| Crystal | Symmetry | Functional | Result |
|---|---|---|---|
| Cs4Cu3Cd5Sb15 | R3 | r2SCAN+rVV10 | ρ 6.08 g/cm3; signed distance to the hull of all other phases (positive above) -23 meV/atom; energy of cohesion 2.63 eV/atom |
| Fe3PtN | Pm-3m | r2SCAN | frequency of the softest optical mode at the Brillouin-zone center 145 cm⁻¹; highest Γ-point phonon frequency without LO–TO splitting 673 cm⁻¹ |
| SmAuBi₂ | P4/nmm, #129 | the Hubbard-I limit (on PBEsol, with multiplets scaled to measurement) | valence of the f ion in the Hubbard-I limit 3; valence-band-to-f charge-transfer energy in the Hubbard-I approximation 0.7 eV |
| Li₂CaMg₂Cd₅ | P4/mmm, #123 | PBEsol | ρ 5.40 g/cm3; total DOS at the Fermi energy 0.34 per eV per atom |
| ScOCl | Pmmn | HSE06 | computed band gap 5.98 eV |
| Nb₆RhPd | Pm3̄, #200 | r2SCAN+rVV10 | volume-normalized absorption cross-section of a small spherical particle in water, averaged over λ = 700–1350 nm 2.7 μm² per μm³; volume-normalized absorption cross-section of a small spherical particle in water, averaged over λ = 400–700 nm 9.4 μm² per μm³ |
| ordered K₀.₅Na₀.₅BO₂ | C2, #5 | HSE06 | computed band gap 6.04 eV |
| Bi2TeI | R-3m | r2SCAN+rVV10 | net magnetic moment μ 0.00 μ_B/atom |